Simulation summary

BeSiP [R-3m] by r2SCAN => average volume per atom 16.6 A^3/atom
h-MgO [P63/mmc] by r2SCAN+rVV10 => average volume per atom 10.9 A^3/atom; vs experimental value: MgO (Fm-3m): volume = 9.31 Å³/atom (296 K, diffraction)
Sr2MnO3Cl [P4/nmm] by PBE => average volume per atom 16.3 A^3/atom; vs experimental value: volume = 15.60 Å³/atom (diffraction)
C2Ca2Re [Pnma, No. 62] by r2SCAN => average volume per atom 18.1 A^3/atom
Al2CuIr [Cmme, No. 67] by r2SCAN => average volume per atom 13.3 A^3/atom
CrO6U [C2/c, No. 15] by r2SCAN+U => average volume per atom 17.6 A^3/atom
AlF6Li2Na [Pna21, No. 33] by r2SCAN => average volume per atom 10.4 A^3/atom
Cl6Li2W [P-1, No. 2] by r2SCAN+U => average volume per atom 23.8 A^3/atom
PaO2 [Fm-3m] by PBE => average volume per atom 13.5 A^3/atom; vs experimental value: volume = 14.00 Å³/atom (diffraction)
CrO3Ti [R3c, No. 161] by PBE => average volume per atom 10.1 A^3/atom
CrF3Li [Cc, No. 9] by r2SCAN+U => average volume per atom 11.3 A^3/atom
F3O8P2V2 [I4mm, No. 107] by r2SCAN+U => average volume per atom 14.3 A^3/atom
KNaO4S [P-3m1, No. 164] by HSE06 => average volume per atom 14.2 A^3/atom; vs experimental value: KNaO4S (P3m1): volume = 13.96 Å³/atom (diffraction)
BeMnNb [P-62m, No. 189] by r2SCAN => average volume per atom 12.9 A^3/atom
Pb3Pt4Rb2 [Fmmm, No. 69] by r2SCAN+rVV10 => average volume per atom 35.5 A^3/atom
CsCaAlF6 [F-43m] by r2SCAN => average volume per atom 15.9 A^3/atom
F3LiV [R32, No. 155] by r2SCAN+rVV10 => average volume per atom 10.4 A^3/atom
RbAlMo2O8 [C2/m] by PBEsol => average volume per atom 17.7 A^3/atom
ScSiTe3 [R-3, No. 148] by vdW-DF3-opt2 => average volume per atom 29.9 A^3/atom
LiBF4 [I-4] by r2SCAN => average volume per atom 14.7 A^3/atom; vs experimental value: LiBF4 (P3121): volume = 12.67 Å³/atom (200 K, diffraction)
Cu7Sb2S9 [C2] by PBE => average volume per atom 19.7 A^3/atom
Al8Mn4U [I4/mmm, No. 139] by r2SCAN => average volume per atom 15.6 A^3/atom; vs experimental value: volume = 15.17 Å³/atom (diffraction)
AuBr2K [Pa-3, No. 205] by r2SCAN => average volume per atom 33.7 A^3/atom
RbSnI3 [P213] by r2SCAN+rVV10 => average volume per atom 49.5 A^3/atom; vs experimental value: RbSnI3 (Pnma): volume = 41.84 Å³/atom (diffraction)